First-principles data

When Rb₃DyBi₂Te₆ in C2/m is calculated with r²SCAN+rVV10, the mean atomic volume is 37.8 Å³ per atom.
When Dy₂Ni₂Sn in P4/mbm is calculated with r2SCAN, the mean atomic volume is 19.5 Å³ per atom.
When TiMnRhSi in F-43m is calculated with r2SCAN, the mean atomic volume is 12.6 Å³ per atom.
We ran r2SCAN on Yb₄OCl₆ in P6₃mc and found that its mean atomic volume is 22.0 Å³ per atom. As measured, it has a volume of 22.70 Å³/atom (diffraction).
When Ag5Au2Bi in Immm is calculated with r2SCAN, the mean atomic volume is 19.2 Å³ per atom.
We ran r2SCAN on MoPd₁₂Sn₃ in P4/mmm and found that its mean atomic volume is 15.8 Å³ per atom.
When 2H-gold is calculated with r2SCAN, the mean atomic volume is 17.6 Å³ per atom. Experiment gives it a volume of 17.77 Å³/atom (diffraction).
When K₃La₃TiS₈ in R-3m is calculated with r²SCAN+rVV10, the mean atomic volume is 28.7 Å³ per atom.
We ran r²SCAN+rVV10 on potassium terephthalate in P2₁/c and found that its mean atomic volume is 11.7 Å³ per atom. In experiments on it, the volume is 12.28 Å³/atom (293 K, diffraction).
We ran r²SCAN+rVV10 on Li₂TlI₂Br in P-4m2 and found that its mean atomic volume is 31.0 Å³ per atom.
We ran r²SCAN+rVV10 on silicon diselenide in P-4m2 and found that its mean atomic volume is 24.8 Å³ per atom. Measurements on SiSe2 (Ibam) find a volume of 28.25 Å³/atom (diffraction).
We ran r2SCAN on SrPd₃Au₉ in C2/m and found that its mean atomic volume is 18.6 Å³ per atom.
When FeNi₉Cu₂ in P4/mmm is calculated with r2SCAN, the mean atomic volume is 10.7 Å³ per atom.
We ran r2SCAN on PmPuN2I in P21/m and found that its mean atomic volume is 23.6 Å³ per atom.
When In5Br3Cl2 in C2/m is calculated with r²SCAN+rVV10, the mean atomic volume is 29.0 Å³ per atom.
When Ac₂O₂Se in P-3m1 is calculated with r2SCAN, the mean atomic volume is 23.1 Å³ per atom.